DFT results

crystal, space group, case, method, remark, result, lab value
ε-InSe, P-6m2, -, HSE06+D3(BJ), -, theoretical largest spacing between adjacent energy levels near the Fermi level 1.139 eV; theoretical energy of the lowest unoccupied state relative to the highest occupied state 1.139 eV, "band gap 1.31 eV (4 K, near-band-edge photoluminescence peak)"
Cd2Zn2Se3Te, C2, "Bi-for-Te substitution (Bi_Te), 1 out of 4", DD-r2SCANH, doubtful, theoretical largest spacing between adjacent energy levels near the Fermi level 0.657 eV; total spin magnetic moment of the cell 1 μ_B, -
Cd2Hg8S5Se5, Cm, "Cu substituting for Hg (site 8 of 8), 1 in 16", HSE06, -, theoretical largest spacing between adjacent energy levels near the Fermi level 0.247 eV; theoretical energy of the lowest unoccupied state relative to the highest occupied state 0.000 eV, -
Rb3FeO3, C2/m, "Cd-for-Fe substitution (Cd_Fe), 1 out of 4", HISS, -, theoretical largest spacing between adjacent energy levels near the Fermi level 2.235 eV; theoretical energy of the lowest unoccupied state relative to the highest occupied state 2.235 eV; total spin magnetic moment of the cell 4 μ_B; maximum local spin moment 3.933 μ_B, -
Sc3PdAg3O8, C2/m, "neutral Sc vacancy defect (Vac_Sc) (site 1 of 2), periodic cell with 30 atoms", HSE06, -, theoretical largest spacing between adjacent energy levels near the Fermi level 0.464 eV; theoretical energy of the lowest unoccupied state relative to the highest occupied state 0.304 eV; total spin magnetic moment of the cell 3 μ_B; maximum local spin moment 0.406 μ_B, -
tavorite FeSO4F, C2/c, "Cl-for-O substitution (Cl_O) (site 1 of 2), 1 out of 16", HSE06, not the ground state, theoretical largest spacing between adjacent energy levels near the Fermi level 2.610 eV; theoretical energy of the lowest unoccupied state relative to the highest occupied state 0.270 eV; total spin magnetic moment of the cell 19 μ_B; maximum local spin moment 4.217 μ_B, -
Ga4AlP3As2, Cm, "Sb-for-As substitution (Sb_As) (next to 4 Ga), 1 out of 6", vdW-DF-C09, -, theoretical largest spacing between adjacent energy levels near the Fermi level 1.286 eV; theoretical energy of the lowest unoccupied state relative to the highest occupied state 1.286 eV, -
MgCd2ZnO4, P1, -, r2SCAN, -, theoretical largest spacing between adjacent energy levels near the Fermi level 0.845 eV; theoretical energy of the lowest unoccupied state relative to the highest occupied state 0.845 eV, -
MgCN2, P63/mmc, "B-for-C substitution (B_C), 25% B doping", HSE06, "doubtful: the run may have ended in a false, metastable or unconverged electronic or spin state", theoretical largest spacing between adjacent energy levels near the Fermi level 3.836 eV; total spin magnetic moment of the cell 0.375 μ_B; maximum local spin moment 0.201 μ_B, -
MnCr2O8, -, "neutral Mn-on-Cr antisite in a sheet, 33-atom cell", PBEsol, "doubtful: differences from other cells or methods may come from unequal k-meshes, smearings or other settings", theoretical largest spacing between adjacent energy levels near the Fermi level 0.866 eV; theoretical energy of the lowest unoccupied state relative to the highest occupied state 0.000 eV, -
6H-Ba4Ta2O9, P63/m, "H-for-O substitution (H_O) (5-fold site), 1 out of 18", HSE06, -, theoretical largest spacing between adjacent energy levels near the Fermi level 3.539 eV; theoretical energy of the lowest unoccupied state relative to the highest occupied state 1.071 eV; total spin magnetic moment of the cell 1 μ_B; maximum local spin moment 0.148 μ_B, -
Ag3PS4, Pmn21, "Mg-for-P substitution (Mg_P), 1 out of 4", BEEF-vdW, -, theoretical largest spacing between adjacent energy levels near the Fermi level 1.361 eV; theoretical energy of the lowest unoccupied state relative to the highest occupied state 0.000 eV, "undoped Ag3PS4 (Pmn21): band gap 2.43 eV (powder, diffuse reflectance)"